Computed values

Within DFT-r2SCAN, interstitial O in Sc2SnSb in Cmcm is found to have an O binding energy (one added atom) of 3.30 eV, a ΔV on adding one O atom of 11.3 Å^3 and a M_tot(host cell + one O atom) − M_tot(host cell) of 0.00 Bohr magnetons.
Ba₅P₂O₂ in Ima2 was studied in DFT-r2SCAN, where its ε_elec from r2SCAN equals 6.23.
Within r²SCAN+rVV10, SrCoOS in P6₃mc is found to have a heat of formation of -1.84 eV per atom.
S vacancy in CsDy5S8 in C2/m was studied in the study of a defect in DD-RSH-CAM (with r²SCAN+rVV10's lattice and size correction) (remark: 4f levels left out), where its DD-RSH-CAM energy separation between the deepest defect level and the nearer of the VBM and CBM equals 1.01 eV and its DD-RSH-CAM donor ionisation energy E_CBM − E_D of the anion vacancy equals 0.27 eV.
Within DFT-HSE06, Ga₅As₃Te₃ in Pc is found to have a theoretical band gap of 0.69 eV.
Y₄Ga₂O₉ in P2₁/c was studied in an estimate of Ce³⁺'s light (PBEsol ΔSCF and a learned potential's force constants), where its estimated Stokes shift for trivalent cerium equals 0.73 eV and its estimated PL linewidth of each Ce(III) doublet component at room temperature equals 358 meV.
Within DFT-r2SCAN, full-Heusler Ru₂CrSi is found to have a shear elastic modulus of 166 GPa and an elastic modulus (E) of 414 GPa.
The (011) surface of Zr3AuS in Cmcm was studied in r²SCAN+rVV10, where its WF equals 3.51 eV.